Calculated properties

r2SCAN gives hexagonal Mn-In compound MnIn [P6/mmm, hexagonal] a lattice constant a of 5.607 Å, a lattice constant c of 4.697 Å, a density of 6.613 g/cm³ and a mean distance to the nearest neighbour of 2.820 Å.
r2SCAN predicts that orthorhombic potassium lithium zirconium telluride K2Li2ZrTe4 [C222, orthorhombic] has a lattice constant a of 6.579 Å, a lattice constant b of 14.55 Å, a lattice constant c of 6.566 Å, a density of 3.666 g/cm³ and a mean distance to the nearest neighbour of 2.993 Å.
r2SCAN+D3(BJ) predicts that monoclinic Pt2SSe3 [Cm, monoclinic] (at 6 GPa) has a lattice constant a of 11.29 Å, a lattice constant b of 3.674 Å, a lattice constant c of 6.357 Å, a density of 10.04 g/cm³, a mean distance to the nearest neighbour of 2.440 Å and a shortest distance from Pt to its first shell of neighbours of 2.392 Å.
In the lab, unstrained MoN (hexagonal) shows a density of 9.2 g/cm³ (298 K). r2SCAN predicts that MoN [P63/mmc] (-2.4% biaxial strain in the (11-20) plane) has a lattice constant a of 2.808 Å, a lattice constant c of 11.12 Å, a density of 9.426 g/cm³, a mean distance to the nearest neighbour of 2.119 Å, a shortest distance from Mo to its first shell of neighbours of 2.102 Å and a longest distance from Mo to its first shell of neighbours of 2.183 Å.
r2SCAN predicts that Cs2PbBrI3 [Immm] (+1.6% biaxial strain in the (001) plane) has a lattice constant a of 6.029 Å, a lattice constant b of 6.359 Å, a lattice constant c of 19.34 Å, a density of 4.182 g/cm³, a mean distance to the nearest neighbour of 3.325 Å and a shortest distance from Br to its first shell of neighbours of 3.014 Å.
r2SCAN predicts that cubic copper germanide Cu3Ge [Pm-3m, cubic] has a lattice constant a of 3.676 Å, a density of 8.801 g/cm³ and a mean distance to the nearest neighbour of 2.599 Å.
As measured, LaTaO4 (Cmc21) has a = 3.931, b = 14.793, c = 5.618 Å (diffraction, on the paper's own axes). HSE06 predicts that orthorhombic lanthanum tantalum oxide LaTaO4 [Cmc21, orthorhombic] has a lattice constant a of 3.940 Å, a lattice constant b of 14.80 Å, a lattice constant c of 5.633 Å, a density of 7.759 g/cm³ and a mean distance to the nearest neighbour of 2.020 Å.
r2SCAN gives GaAl3N2P2 [Pm] a lattice constant a of 5.672 Å, a lattice constant b of 3.466 Å, a lattice constant c of 6.056 Å, a density of 3.356 g/cm³, a mean distance to the nearest neighbour of 2.032 Å and a β of the conventional cell of 90.49 °.
r2SCAN gives rhombohedral hafnium gallium carbide Hf2GaC [R-3m, rhombohedral] a lattice constant a of 3.279 Å, a lattice constant c of 20.78 Å, a density of 11.30 g/cm³, a mean distance to the nearest neighbour of 2.429 Å, a shortest distance from Hf to its first shell of neighbours of 2.269 Å and a longest distance from Hf to its first shell of neighbours of 2.269 Å.
r2SCAN predicts that rhombohedral cadmium mercury zinc selenide CdHg2Zn2Se5 [R3m, rhombohedral] (under biaxial strain of +1.2% in the (0001) plane) has a lattice constant a of 4.254 Å, a lattice constant c of 51.60 Å, a density of 6.401 g/cm³, a mean distance to the nearest neighbour of 2.557 Å, a shortest distance from Se to its first shell of neighbours of 2.444 Å and a longest distance from Se to its first shell of neighbours of 2.659 Å.
Experiment gives unstrained CrRh2Sn (I4/mmm) a = 4.09, c = 7.16 Å. r2SCAN gives tetragonal Cr-Rh-Sn compound CrRh2Sn [I4/mmm, tetragonal] (ε_[110] = -2%, uniaxial) a lattice constant a of 4.063 Å, a lattice constant c of 7.264 Å, a density of 10.43 g/cm³, a mean distance to the nearest neighbour of 2.725 Å, a shortest distance from Rh to its first shell of neighbours of 2.725 Å and a longest distance from Rh to its first shell of neighbours of 2.900 Å.
r2SCAN gives trigonal Ba-La-Au-Sn compound BaLaAu2Sn2 [P-3m1, trigonal] (ε_[0001] = +1.5%, uniaxial) a lattice constant a of 4.806 Å, a lattice constant c of 8.738 Å, a density of 8.623 g/cm³, a mean distance to the nearest neighbour of 3.020 Å, a shortest distance from Ba to its first shell of neighbours of 3.686 Å and a longest distance from Ba to its first shell of neighbours of 4.369 Å.
r2SCAN gives tetragonal Rh-Ni compound Rh5Ni [P4/mmm, tetragonal] (at 4 GPa) a lattice constant a of 2.668 Å, a lattice constant c of 10.97 Å, a density of 12.19 g/cm³, a mean distance to the nearest neighbour of 2.605 Å and a mean distance from the Ni site to its 12 nearest neighbours of 2.584 Å.
r2SCAN predicts that trigonal Mg2SeTe [P3m1, trigonal] has a lattice constant a of 4.391 Å, a lattice constant c of 7.136 Å, a density of 3.556 g/cm³, a mean distance to the nearest neighbour of 2.630 Å, a shortest distance from Te to its first shell of neighbours of 2.744 Å and a longest distance from Te to its first shell of neighbours of 2.802 Å.
When NbBaO3 (Pm-3m) is measured, a = 4.093 Å (perovskite, second of two samples, powder diffraction). r2SCAN predicts that cubic NbBaO3 has a lattice constant a of 4.099 Å, a density of 6.707 g/cm³, a mean distance to the nearest neighbour of 2.219 Å, a shortest distance from O to its first shell of neighbours of 2.050 Å and a longest distance from O to its first shell of neighbours of 2.050 Å.
r2SCAN predicts that Na3Sr3AsSb2 [P-62m] (at 3 GPa) has a lattice constant a of 7.914 Å, a lattice constant c of 4.676 Å, a density of 4.257 g/cm³, a mean distance to the nearest neighbour of 3.081 Å, a shortest distance from Na to its first shell of neighbours of 2.979 Å and a longest distance from Na to its first shell of neighbours of 3.702 Å.
HSE06 gives orthorhombic potassium thallium chloride K2TlCl3 [Immm, orthorhombic] (under biaxial strain of +0.5% in the (100) plane) a lattice constant a of 4.504 Å, a lattice constant b of 6.432 Å, a lattice constant c of 13.68 Å, a density of 3.259 g/cm³, a mean distance to the nearest neighbour of 3.179 Å and a shortest distance from Tl to its first shell of neighbours of 3.216 Å.
In the lab, unstrained HgB2C8N8 (P-3m1) shows a = 7.817, c = 6.017 Å. HSE06+D3 gives trigonal HgB2C8N8 [P-3m1, trigonal] (under biaxial strain of +1.5% in the (0001) plane) a lattice constant a of 7.949 Å, a lattice constant c of 5.903 Å, a density of 2.212 g/cm³, a mean distance to the nearest neighbour of 1.260 Å, a shortest distance from N to its first shell of neighbours of 1.150 Å and a longest distance from N to its first shell of neighbours of 1.153 Å.
r2SCAN predicts that hexagonal lithium gold carbide LiAuC2 [P-6m2, hexagonal] has a lattice constant a of 3.785 Å, a lattice constant c of 5.201 Å, a density of 5.866 g/cm³, a mean distance to the nearest neighbour of 1.683 Å and a mean distance from Li to its 6 nearest neighbours of 2.271 Å.
Experiment gives K4CdP2 (R-3m) a = 5.681 Å (single crystal, single-crystal X-ray diffraction). r2SCAN predicts that rhombohedral potassium cadmium phosphide K4CdP2 [R-3m, rhombohedral] has a lattice constant a of 5.682 Å, a lattice constant c of 27.10 Å, a density of 2.174 g/cm³ and a mean distance to the nearest neighbour of 2.915 Å.
r2SCAN predicts that orthorhombic cesium rubidium gold phosphide CsRbAuP [Ama2, orthorhombic] has a lattice constant a of 6.596 Å, a lattice constant b of 7.626 Å, a lattice constant c of 10.63 Å, a density of 5.545 g/cm³, a mean distance to the nearest neighbour of 2.977 Å and a mean distance from P to its 2 nearest neighbours of 2.401 Å.
r2SCAN predicts that orthorhombic indium gallium aluminum antimonide In2Ga2AlSb5 [Imm2, orthorhombic] has a lattice constant a of 4.459 Å, a lattice constant b of 22.30 Å, a lattice constant c of 6.310 Å, a density of 5.319 g/cm³ and a mean distance to the nearest neighbour of 2.695 Å.
r2SCAN predicts that tetragonal Ta-Ir-Ni-Zn compound TaIrNiZn [I-4m2, tetragonal] has a lattice constant a of 3.902 Å, a lattice constant c of 7.285 Å, a density of 14.89 g/cm³ and a mean distance to the nearest neighbour of 2.669 Å.
r2SCAN+D3(BJ) gives monoclinic Sn2HfS4Se2 [Cm, monoclinic] (under biaxial strain of -2.4% in the (001) plane) a lattice constant a of 18.87 Å, a lattice constant b of 3.609 Å, a lattice constant c of 6.160 Å, a density of 5.558 g/cm³, a mean distance to the nearest neighbour of 2.553 Å and a shortest distance from S to its first shell of neighbours of 2.505 Å.
HSE06 predicts that orthorhombic magnesium cadmium zinc sulfide MgCd2Zn2S5 [Imm2, orthorhombic] has a lattice constant a of 3.985 Å, a lattice constant b of 3.986 Å, a lattice constant c of 28.47 Å, a density of 3.967 g/cm³, a mean distance to the nearest neighbour of 2.434 Å and a shortest distance from Cd to its first shell of neighbours of 2.528 Å.
r2SCAN gives triclinic Ti-Ta-Cr-Mo compound Ti4Ta4CrMo [P-1, triclinic] (under biaxial strain of -3.6% in the (001) plane) a lattice constant a of 5.172 Å, a lattice constant b of 5.176 Å, a lattice constant c of 6.481 Å, a density of 11.01 g/cm³, a mean distance to the nearest neighbour of 2.600 Å and a shortest distance from Ti to its first shell of neighbours of 2.579 Å.
r2SCAN predicts that monoclinic Sn2Cd2P3Sb [C2, monoclinic] (under biaxial strain of +4.5% in the (010) plane) has a lattice constant a of 13.93 Å, a lattice constant b of 5.743 Å, a lattice constant c of 6.397 Å, a density of 4.915 g/cm³, a mean distance to the nearest neighbour of 2.616 Å and a shortest distance from Cd to its first shell of neighbours of 2.613 Å.
r2SCAN gives monoclinic sodium lanthanum bismuth sulfide Na2LaBiS4 [P2/m, monoclinic] (ε_[100] = +1%, uniaxial) a lattice constant a of 7.165 Å, a lattice constant b of 4.132 Å, a lattice constant c of 7.144 Å, a density of 4.357 g/cm³, a mean distance to the nearest neighbour of 2.881 Å and a shortest distance from La to its first shell of neighbours of 2.883 Å.
r2SCAN gives rhombohedral lutetium cobalt hydride LuCoH6 [R-3m, rhombohedral] (under biaxial strain of +0.75% in the (0001) plane) a lattice constant a of 4.231 Å, a lattice constant c of 10.91 Å, a density of 7.068 g/cm³, a mean distance to the nearest neighbour of 1.603 Å, a shortest distance from Lu to its first shell of neighbours of 2.333 Å and a longest distance from Lu to its first shell of neighbours of 2.333 Å.
r2SCAN predicts that cubic Mg-Ti-Rh-Ga compound MgTiRhGa [F-43m, cubic] has a lattice constant a of 6.202 Å, a density of 6.816 g/cm³ and a mean distance to the nearest neighbour of 2.686 Å.
r2SCAN predicts that MgHgS2 [R3m] (at 2 GPa) has a lattice constant a of 4.066 Å, a lattice constant c of 19.73 Å, a density of 5.097 g/cm³, a mean distance to the nearest neighbour of 2.453 Å, a shortest distance from Hg to its first shell of neighbours of 2.530 Å and a longest distance from Hg to its first shell of neighbours of 2.537 Å.
r2SCAN gives tetragonal titanium silicide Ti2Si [P4/nmm, tetragonal] a lattice constant a of 3.649 Å, a lattice constant c of 7.058 Å, a density of 4.376 g/cm³ and a mean distance to the nearest neighbour of 2.596 Å.